First-principles data

When a neutral Ga-on-Sc antisite (site 1 of 2) in Sc2GaAlO6 [R3] (40-atom cell, from the pure elements) is calculated with SevenNet-0 (machine-learned potential), the formation energy is 4.09 eV. We ran PBE+D3(BJ) on a sheet of SnCuO2 [P4mm] (1 layer) (remark: doubtful) and found that its work function is 5.06 eV. When W at the Ti position (W_{Ti}) in SiTiN2 [R-3m] (1 in 7) is calculated with GGA-PBE, the lattice constant a is 2.776 Å, the lattice constant c is 15.72 Å, the mean distance from the doped site to its 6 nearest neighbours is 2.244 Å and the change in volume per atom is 0.750 %. When a (110)-oriented surface of SnZnCu [Fmmm] (6.8 Å film) is calculated with GGA-PBEsol, the work function is 3.85 eV. We ran PET-OMat-S (machine-learned potential) on a (11-20)-oriented surface of Bi2TeSe [R-3m] (9.4 Å film) and found that its surface energy is 0.22 J/m2. We ran GFN1-xTB (tight binding) on Bi at the Mo position (Bi_{Mo}) in MoTiS4 [P-6m2] (1 in 4) (remark: doubtful: it relaxed to a cell whose proportions differ from the given one's by over 8%) and found that its density of states within about 0.4 eV of the Fermi level is 0.699 states/eV per atom. We ran GGA-PBE on Mn2BaSb2 [I4/mmm] (remark: not the ground state) and found that its density of states within about 0.2 eV of the Fermi level is 0.868 states/eV per atom, its spin polarisation near the Fermi level is -37.93 % and its largest spin moment on one atom is 3.284 μB. In experiments on it, the ordered moment is 3.83 μB (tetragonal ThCr2Si2-type, single crystal, for Mn, 6 K, single-crystal neutron diffraction). We ran GGA-PBE on the (11-20) surface of CoNiCu [P3m1] (3.8 Å film) and found that its net magnetic moment is 0.85 μB/atom. When Cs2BrCl [P4/mmm] is calculated with PET-OMat-S (machine-learned potential), the volume is 39.9 Å³/atom. When LaYAl2O6 [R32] is calculated with LDA (remark: doubtful), the hole mass (harmonic mean over directions) is 0.982 m_e. We ran rev-vdW-DF2 on a sheet of CoC2N2S2 [C2/m] (1 layer) and found that its work function is 4.83 eV. When a (110)-oriented surface of MoGeSi [I4mm] (4.6 Å film) is calculated with WC, the work function is 4.33 eV. When Ga4Al4PNSb6 [I-42m] is calculated with GGA-PBEsol, the volume is 25.0 Å³/atom. When a sheet of B2CTe [R3m] (4 layers) is calculated with GGA-PBEsol (remark: doubtful), the work function is 3.18 eV. We ran r²SCAN on MgLi2 [Cmcm] and found that its volume is 20.7 Å³/atom. We ran GGA-PBE on HgCd4S5 [R3m] and found that its hole mass (harmonic mean over directions) is 0.229 m_e, its shear modulus (Hill average) is 16.95 GPa, its Young's modulus (Hill average) is 45.97 GPa, its elastic constant C11 is 81.66 GPa and its elastic constant C12 is 41.81 GPa.